## removal of one bromine atom from an isolated InH2Br molecule to leave InH2
ωB97M-V//ωB97X-D3(BJ) results
remark: not checked against measurements
bond dissociation energy at 0 K: 3.62 eV

## a-InGaZnO4 model prepared by cooling at 270 K/ps, O atom (bonded to 1 In and 2 Ga; 2.96 Å from the defect) at an O vacancy holding one H (charge +1; as H on metal; the missing O was bonded to 2 In, 1 Ga and 1 Zn; nearest metals Ga at 1.8 Å, Zn at 2.2 Å, In at 2.6 Å, In at 2.8 Å and Ga at 3.3 Å)
r2SCAN meta-GGA results
remark: such values missed their lab check; a learned potential made the glass
quadrupole coupling C_Q of ¹⁷O: 5.63 MHz
field-gradient asymmetry η: 0.37

## pristine W(110), Cl atom (in Cl3Hf; bonded to Hf, and to W of the surface; one of 2 alike) of the adsorbed product of the step HfCl4 → HfCl3* + Cl*, surface coverage 0.88 nm⁻²
PBEsol ΔSCF on r²SCAN+rVV10 geometries results
remark: its lab check passed, but had no case like this; the product may have lower forms
core-level Cl 2p3/2 binding energy (from the Fermi level, calibrated to one measured line): 199.21 eV

## gaseous Ir(acac)(C2H4)⁺, cation of: (acetylacetonato)(ethylene)iridium
ωB97M-V//ωB97X-D3(BJ) results
ground-state spin multiplicity: 2

## HfO2/SiO2 on Si(001) (model 2), model's 13 Si atoms bonded to four O in the amorphous SiO2 on the channel's lower face in a stack
PBEsol on HSE06 geometries results
remark: atoms' shifts narrowly missed their lab check; one small model of the interface; the frozen core made Si's shifts 12% too large in test molecules; includes this model's interface dipole
mean initial-state Si 2p binding-energy shift (relative to the mean line inside the Si): 1.16 eV
lowest initial-state Si 2p binding-energy shift (relative to the mean line inside the Si): 0.69 eV
highest initial-state Si 2p binding-energy shift (relative to the mean line inside the Si): 1.62 eV

## SiH2/m-HfO2(-111) adsorption system, fluorinated surface with 18.3 fluorine atoms/nm², non-dissociative adsorption, θ = 0.76 nm⁻²
RPBE-D3//r²SCAN+rVV10 results
remark: not checked against measurements; the surface is metastable, as it has a lower form; a bond of the surface opens
adsorption energy (negative if bound): -1.12 eV

## diamond-cubic germanium (Fd-3m, #227), nitrogen-sulfur pair (N_Ge–S_Ge), experimental lattice constants, q = +1, C_3v point group
RPBE results
mean distance from N to 3 Ge neighbours (for the defect's N, 64-site cell, one k-point): 1.956 Å
mean distance from S to 3 Ge neighbours (for the defect's S, 64-site cell, one k-point): 2.407 Å

## hexagonal TaN (tantalum(III) nitride) (P-6m2, #187), unsupported (10-10) film with a thickness of 1.78 nm, made, thickness: 14 atomic layers, surfaces: nonequivalent, top termination: Ta, temperature: 300 K, current direction: [0001]
r2SCAN meta-GGA results
remark: not checked against measurements
ballistic conductance per width: 7.04 G₀/nm
ballistic conductance per cross-sectional area: 0.306 ×10¹⁵ S/m²
ratio to the bulk's ballistic conductance per area: 13.0
ratio to the bulk's conductivity (at the same constant relaxation time): 12.4

## Pt single atom on free-standing 1H-phase MoS2 monolayer with one Nb dopant occupying one Mo site, at the saddle point for penetration through the sheet
r²SCAN+rVV10 results
distance from the sheet's mid-plane: 0.32 Å
Bader charge of Pt: -0.13 e
Hirshfeld moment of Pt: 0.25 μB
net spin moment: 1 μB
shortest Pt-S distance: 2.27 Å
shortest Pt-Mo distance: 2.42 Å

## gas-phase dissociative ionization e⁻ + Ir(EtCp)(CO) → Ir(EtCp) + CO⁺ + 2 e⁻
r²SCAN-D4//ωB97X-D3(BJ) results
remark: not checked against measurements; a ground state's spin is unsure
thermochemical threshold energy at 0 K: 17.15 eV

## gas-phase reaction SiF3(NEt2) → SiHF3 + EtN=CHMe
r²SCAN-D4//PBE0-D3(BJ) results
remark: not checked against measurements
activation enthalpy at 298 K (one step): 275.4 kJ/mol

## bare Ru(0001), C atom (in C8H20N2Si; bonded to 3 H and C; one of 4 alike) of reacted SiH2(NEt2)2 (split into C8H20N2Si (on Ru) and 2 × H (on Ru)), coverage 0.63 per nm²
r²SCAN ΔSCF on r²SCAN+rVV10 geometries results
remark: not checked against measurements; other products may be lower; a charge-transfer final state, so the main line may lie higher
core-level C 1s binding-energy shift (relative to C bonded to 3 H and C in gaseous SiH2(NEt2)2, after adding the adsorbate-free surface's work function): -0.20 eV
final-state (screening) part of the C 1s shift (relative to C bonded to 3 H and C in gaseous SiH2(NEt2)2, after adding the adsorbate-free surface's work function): -1.46 eV

## Al2O3 on SiO2 (both amorphous), Al atom (bonded to 4 O at 1.75 to 1.80 Å; 2.4 Å from the defect's centre; 4.2 Å into the amorphous Al2O3 from the interface) at an O vacancy (charge +2; 4.4 Å into the amorphous Al2O3 from the interface) in a stack
PBEsol ΔSCF on HSE06 geometries results
remark: atoms' shifts narrowly missed their lab check; one small model of the interface; includes a wider rearrangement of the stack; the frozen core made Al's shifts 12% off in test molecules; not converged with the cell's size
core-level Al 2p binding-energy shift (relative to the mean line inside the amorphous Al2O3 without the defect): 1.41 eV
initial-state part of the Al 2p shift (relative to the mean line inside the amorphous Al2O3 without the defect): 1.45 eV

## Si-Si bond cleavage in SiH(SiH3)(OH)-SiH3 (a cluster model of silicon) by OH⁻ in aqueous solution, with 3 extra explicit water molecules and 1 M etchant, via an associative route
r²SCAN-D4/SMD//B3LYP-D4 results
remark: this method missed its lab check
Gibbs energy of the reactant complex relative to the separated reactants (25 °C): -19.3 kJ/mol
Gibbs energy of the first transition state relative to the separated reactants (Si-O forms, 25 °C): 34.4 kJ/mol
Gibbs energy of the first intermediate relative to the separated reactants (adduct, 25 °C): 17.8 kJ/mol
Gibbs energy of the second transition state relative to the separated reactants (Si-Si breaks, 25 °C): 24.5 kJ/mol
Gibbs energy of the second intermediate relative to the separated reactants (with the bond broken and a new group on the center, 25 °C): -4.9 kJ/mol
Gibbs energy of the third transition state relative to the separated reactants (H transfer, 25 °C): -9.8 kJ/mol

## the gas-phase reaction WCl5 + SiF(OSiH3)3 → WCl4F + SiCl(OSiH3)3, second reactant: a molecular model of a fluoride; surface modeled: silica
ωB97X-D3(BJ) results
W-Cl distance (reacting bond in the first reactant): 2.30 Å
W-Cl Mayer bond order (reacting bond in the first reactant): 1.10
Hirshfeld charge on the W in the first reactant: 0.51 e
Si-F distance (reacting bond in the second reactant): 1.58 Å
Si-F Mayer bond order (reacting bond in the second reactant): 1.22
Hirshfeld charge on the Si at the reaction site in the second reactant: 0.63 e

## cubic Li2MgPb (Fm-3m, #225)
r2SCAN meta-GGA results
lattice constant a: 6.768 Å
observed: a = 6.781 Å (diffraction)

## Si-O bond cleavage in Si(OH)2F-OH by HF2⁻ in aqueous solution, with 3 extra explicit water molecules and 1 M etchant, via an associative route
B3LYP-D4/C-PCM results
remark: this method missed its lab check
Gibbs energy rise at 25 °C (between the two points that set ωB97M-V's barrier): 33.8 kJ/mol

## a free-standing (001) film of 6 cation layers cut from polar orthorhombic (Pca21) Hf0.5Zr0.5O2, polar axis c, Hf and Zr in alternate planes, 1×2 cell, with 2 × (OH⁻ added on the positive face and H⁺ added on the negative face), doped with 2 Y for Hf and 1 O vacancy per 53 Å² cell, dopants in the outermost cation layer at the polarization's negative face
PBEsol on r²SCAN+rVV10 geometries results
remark: not checked against measurements
solution energy (taking up bixbyite Y2O3 and giving off monoclinic HfO2): -0.388 eV per Y

## dissociation of adsorbed CO into C and O adatoms on Rh(111) with 4.0 preadsorbed C atoms per nm², cell cross-section 1.01 nm^2
r²SCAN+rVV10//rev-vdW-DF2 results
remark: the same calculation in rev-vdW-DF2 missed its lab check on clean surfaces' barriers; the layer rearranges into a higher form than its reference, and a lower one may exist; the slab's lower magnetic state isn't used
activation barrier from the adsorbed reactant: 3.42 eV
reverse activation barrier from the separately adsorbed products: 1.80 eV
energy of the transition state relative to the gas-phase reactant: 1.36 eV
energy of the transition state less that on the clean surface, both relative to the gas: 0.84 eV

## CO adsorbed on Mo(110) precovered with 12.5 CO per nm², 1.12 nm² cell
r²SCAN+rVV10//rev-vdW-DF2 results
remark: the same calculation in rev-vdW-DF2 missed its lab check on clean surfaces
adsorption energy (negative if bound): -1.55 eV
change in adsorption energy from the clean surface (positive if weaker): 0.61 eV

## gaseous MoCpF2, name: (cyclopentadienyl)difluoromolybdenum
ωB97M-V//ωB97X-D3(BJ) results
remark: a ground state's spin is unsure
change in the cation's energy on relaxing from the neutral's geometry: -0.65 eV
change in the anion's energy on relaxing from the neutral's geometry: -0.12 eV

## wurtzite AlP, 180° domain wall, (11-20) wall plane, armchair inversion domain wall, biaxial strain of -3% normal to the polar axis
r²SCAN+rVV10 results
mean bond length of Al (inside a domain): 2.335 Å
mean bond length of Al (at the wall): 2.325 Å
mean bond length of Al (at the moving wall's transition state): 2.316 Å

## diamond cubic elemental silicon, vacancy-fluorine pair (v_Si–F_i), overall spin moment 1 μB when the defect charge is 0, 2 μB when it is -1
DD-r²SCAN results
remark: a lower electronic state was found; the spin is unsure; such values missed their lab check
relaxation energy (charge 0, from the geometry of charge -1): 0.15 eV
Huang Rhys factor (charge 0, from the geometry of charge -1): 12
effective phonon energy (charge 0, along the 0/-1 configuration coordinate): 13 meV
relaxation energy (charge -1, from the geometry of charge 0): 0.19 eV
Huang Rhys factor (charge -1, from the geometry of charge 0): 13
effective phonon energy (charge -1, along the 0/-1 configuration coordinate): 15 meV

## near-interface N vacancy in Al2O3/Al0.25Ga0.75N(0001), 4.0 Å into Al0.25Ga0.75N from interface 1, Ga face (0001) of Al0.25Ga0.75N against Al2O3, site bonded to 2 Al + 2 Ga
HSE06 hybrid DFT results
remark: one site in one model; this method missed its lab check
transition level above valence band of amorphous Al2O3 (+1/0): 3.53 eV
transition level below conduction band of amorphous Al2O3 (+1/0): 1.91 eV
transition level above valence band of Al0.25Ga0.75N (0/-1): 3.56 eV
transition level below conduction band of Al0.25Ga0.75N (0/-1): 0.15 eV
transition level above valence band of amorphous Al2O3 (0/-1): 3.78 eV
transition level below conduction band of amorphous Al2O3 (0/-1): 1.66 eV